DFT results

According to vdW-DF2, TiSn2Pt2Se10 (space group P3m1) (+2.4% uniaxial strain along [1-100]) has a mean atomic volume of 26.9 A^3/atom.
At the PET-OMat-S (machine-learned potential) level, Ta2IrAl5 (space group C2/m) (+1.2% uniaxial strain along [010]) shows a mean atomic volume of 16.2 A^3/atom.
At the SevenNet-l3i5 (machine-learned potential) level, Cu₂ThSb₂ (space group P-3m1, #164) (+1.5% biaxial strain in the (0001) plane) shows a mean atomic volume of 24.4 A^3/atom.
At the MACE-MPA-0 (machine-learned potential) level, cubic perovskite PZO shows a mean atomic volume of 14.9 A^3/atom. Experimentally, PbZrO3 (Pbam) has a volume of 14.25 Å³/atom (300 K, diffraction).
According to HSE, Al₄Nb₂Lu (space group I4/mmm, #139) (+2% biaxial strain in the (001) plane) has a mean atomic volume of 18.7 A^3/atom.
According to r²SCAN, TiLa₃Sb₅ (space group P6₃/mcm, #193) (-3% uniaxial strain along [11-20]) has a mean atomic volume of 27.8 A^3/atom.
According to PET-OMat-S (machine-learned potential), Mg4ZrAg5 (space group P4/mmm) (remark: doubtful: it relaxed to a cell whose proportions differ from the given one's by over 8%) has a mean atomic volume of 18.9 A^3/atom.
According to PET-OMat-S (machine-learned potential), Mg₈SeTe₇ (space group Fmm2, #42) (-0.75% biaxial strain in the (100) plane) has a mean atomic volume of 33.2 A^3/atom.
According to r²SCAN, H₄MnAs₃NS₆ (space group R3, #146) (+2.25% biaxial strain in the (0001) plane) has a mean atomic volume of 18.9 A^3/atom. In experiments on unstrained H4MnAs3NS6 (R3), the volume is 17.63 Å³/atom (93 K, diffraction).
According to SevenNet-l3i5 (machine-learned potential), La₂NBi (space group P4/nmm, #129) has a mean atomic volume of 27.9 A^3/atom.
According to optPBE-vdW, Sn₅S₂SeTe₂ (space group R-3m, #166) (-0.8% biaxial strain in the (0001) plane) has a mean atomic volume of 28.9 A^3/atom.
According to GGA-PBEsol, FeMgLiO₃ (space group Imm2, #44) (+0.75% uniaxial strain along [001]) (remark: doubtful: it relaxed to a cell whose proportions differ from the given one's by over 8%) has a mean atomic volume of 9.0 A^3/atom.